Calculated properties

| crystal | symmetry | case | functional | remark | result | observed |
|---|---|---|---|---|---|---|
| orthorhombic BaSrRu2O6 | Amm2 | - | MACE-MPA-0 (machine-learned potential) | - | arithmetic mean of the Voigt and Reuss shear moduli 63.92 GPa; isotropic Young's modulus in the Voigt–Reuss–Hill (VRH) scheme 167.1 GPa; Poisson's ratio (Hill) 0.307; longitudinal wave velocity of the polycrystalline aggregate 5.903 km/s; polycrystalline shear wave velocity 3.116 km/s; θD^el 438.9 K | - |
| In3Al5N8 | Cm | - | BLYP+D3 | doubtful: it includes the strain energy of another functional's geometry | ΔEf -1.14 eV per atom | - |
| xanthoconite (silver orthothioarsenite) | - | -2% uniaxial strain along [001] | r2SCAN | - | unit-cell edge length a 12.02 Å; cell parameter along the b axis 6.417 Å; lattice constant c 16.61 Å; D_calc 5.431 g/cm^3; ⟨dNN⟩ 2.360 Å; shortest Ag–neighbor distance in the first coordination shell 2.458 Å | Ag3AsS3 (C2/c): a = 12.02, b = 6.262, c = 17.08 Å (structure refinement, on the paper's own axes); unstrained Ag3AsS3 (xanthoconite, C2/c): density 5.5 g/cm³ |
| orthorhombic TiNiIn | Amm2 | - | LDA | - | cell volume per atom 15.6 Å³ per atom | - |